With LDA (VWN), we obtain for L10 NiFe (P4/mmm, #123) a net spin moment of 1.54 Bohr magnetons per atom. When Fe0.5Ni0.5 (alloy, Fm-3m) is measured, the saturation moment per atom is 1.69 μB (experimental value quoted from Swartzendruber et al.).
With hybrid DFT (HSE06), we obtain for Ba2GaNbO6 (Fm-3m, #225) a lattice constant a of 8.043 Å, a ρ of 6.808 g/cm3 and a mean distance to the closest neighbouring atom of 2.165 Å.
Calculations on PdNi3B2 (Fmm2) (-1% uniaxial strain along [100]) with DFT (LDA) yield a density of states N(E) averaged over approximately E_F ± 0.2 eV of 0.594 states/eV per atom.
Calculations on BaSrHgPb (F-43m, #216) with PET-OMAD-S (machine-learned potential) yield a longitudinal sound speed in the polycrystalline material of 2.601 km/s, an aggregate shear-wave velocity V_S of 1.520 km/s and an elastic Debye temperature θ_D of 154.7 K.
Calculations on Bi2Te3-type In2Te3 (R-3m) (at 0.5 GPa) with TM yield a density of states N(E) averaged over approximately E_F ± 0.2 eV of 0.250 states/eV per atom.
Calculations on Ti2TaAlIr4Ru8 (Fmm2, #42) with DFT (PBEsol) yield a density of states N(E) averaged over approximately E_F ± 0.4 eV of 1.060 states/eV per atom.
With DFT (PBEsol), we obtain for V3NbCo2 (P4/mmm) a calculated band gap of 0.00 eV.
Calculations on Mo3Cr5 (P4/mmm, #123) with hybrid DFT (HSE06) yield a calculated band gap of 0.00 eV.